GaNiPtTi [F-43m, no. 216] / PBEsol / formation energy from the elements: -0.69 eV per atom
Al2As3B3Sb2 [Imm2, no. 44] / r2SCAN / atomic volume: 19.2 Å3/atom
Al2Co4CuRh [Cmmm, no. 65] / PET-OMat-S (machine-learned potential) / atomic volume: 12.0 Å3/atom
NaPbLaBr6 [P3] / HSE06 / calculated direct gap Eg,dir: 4.612 eV
FeOSe [P2_1/c, no. 14] / PET-OMat-S (machine-learned potential) / atomic volume: 15.9 Å3/atom
C5H4N2O3S2 [P-1], at 1 GPa / rVV10 / atomic volume: 10.4 Å3/atom [measured: C5H4N2O3S2 (P-1) at ambient pressure: volume 11.38 Å³/atom (293 K, diffraction)]
ordered Rb0.5Li0.5AgTe [P-3m1, no. 164] / TASK / hole eff. mass (directional harmonic avg.): 0.330 m_e
C8H4F2O2 [C2/c, no. 15] / SevenNet-0+D3(BJ) (machine-learned potential) (remark: doubtful: it relaxed to a cell whose proportions differ from the given one's by over 8%) / atomic volume: 11.8 Å3/atom
IrN2 [P21/c] / GLLB-SC / hole eff. mass (directional harmonic avg.): 0.374 m_e
Pb7SnTe8 [Fm-3m, no. 225] / PBEsol / formation energy from the elements: -0.35 eV per atom
Ga4N3P [R3m, no. 160], at 8 GPa / HSE06 / density of states N(E) averaged over approximately EF ± 0.2 eV: 0.032 states/eV per atom
CoCrPt2 [P4/mmm, no. 123], +3% biaxial strain in the (001) plane / HSE06 (remark: doubtful: the cells may be in different spin or electronic states, so their differences needn't come from the stated change) / total magnetic moment per atom: 1.52 μB per atom